First-principles data

With r2SCAN, we obtain for Bi$_2$CdS$_4$ (space group C2/m, no. 12) a crystallographic density D$_x$ of 6.213 g cm⁻³, an average distance from each atom to its closest neighbor of 2.631 angstrom, a unit-cell parameter a of 13.15 angstrom, a unit cell dimension b of 3.994 angstrom, a c lattice constant of 14.91 angstrom and an angle between the a and c axes of the conventional cell of 115.9 degrees. As measured, it has a = 13.12, b = 3.986, c = 14.623 Å (single crystal, 296.2 K, single-crystal X-ray diffraction, on the paper's own axes).
Calculations on AlRuO3 (space group Pm-3m) with r2SCAN yield a crystallographic density D$_x$ of 5.084 g cm⁻³, an average distance from each atom to its closest neighbor of 2.090 angstrom, a unit-cell parameter a of 3.860 angstrom and a mean Al-site bond distance (CN = 12) of 2.729 angstrom.